Simulation summary

We ran LDA on SiN2 (Pa-3) (+2.4% uniaxial strain along [001]) (remark: doubtful) and found that its hole effective mass (harmonic mean over directions) is 0.713 m0. When Al4InP4As (I-4) is calculated with rSCAN, the calculated smallest valence-to-conduction band gap at the same k-point is 2.413 eV. When GaIn3Ge4O14 (R-3m) is calculated with HSE06, the V/N is 10 Å³/atom. We ran r2SCAN on HgCs2Se2 (C2/m) and found that its calculated Eg is 2.0 eV. When HgCs2Se2 (Pbam) is measured, the band gap is 2.9 eV (powder, diffuse reflectance). We ran PBEsol on MgNi2AgSc4 (R-3m) (remark: without LO-TO splitting) and found that its ω_max(Γ) is 310 cm⁻¹. When PtPdRhZr (Pmmm) is calculated with r²SCAN+SOC, the mean density of states in a window of roughly ±0.2 eV centred on EF is 0.739 states/eV per atom. When ZnCd2Se3 (P3m1) is calculated with PBEsol, the incompressibility is 55 GPa. When Ni2CoTa3Si3 (P3m1) is calculated with SevenNet-0 (machine-learned potential), the lowest optical-branch frequency at the BZ center (negative for an imaginary mode) is 46.20 cm⁻¹. We ran PBEsol on WSnSSe3 (Pm) (remark: doubtful: it includes the strain energy of another functional's geometry) and found that its formation energy from the elements is -0.3 eV/atom. When HfVS4 (I-4) (spins alternating (101) planes) is calculated with MS-B86bl (remark: doubtful: it includes the strain energy of another functional's geometry), the energy difference E − EFM (reference initialized as FM) is 11.83 meV per V atom. We ran HSE06 on Mg2SiO4 (P-3m1) (-0.8% biaxial strain in the (0001) plane) and found that its calculated smallest valence-to-conduction band gap at the same k-point is 6.753 eV, its hole effective mass (harmonic mean over directions) is 3.478 m0, its strain energy Es is 1.179 meV atom⁻¹ and its mean in-plane stress σ∥ (positive = tensile) is -2.023 GPa. Measurements on unstrained Mg2SiO4 (forsterite, Pnma) find a band gap of 7.8 eV. We ran MS-PBEl on ZnCrTa2 (P4/mmm) and found that its V/N is 15 Å³/atom. When Ag2Co5Cu (Cmmm) is calculated with EAM (force field), the lowest optical-branch frequency at the BZ center (negative for an imaginary mode) is 69.38 cm⁻¹. We ran HSE06 on Ni2AgAl5 (Imm2) and found that its V/N is 14 Å³/atom. When ULi4K2O6 (P-3m1) is calculated with PBEsol, the V/N is 13 Å³/atom. In the lab, ULi4K2O6 (P-3m1) shows a volume of 13.64 Å³/atom (diffraction). When RhZrHf4 (P4/mmm) (+1% uniaxial strain along [001]) is calculated with LDA, the calculated Eg is 0.0 eV.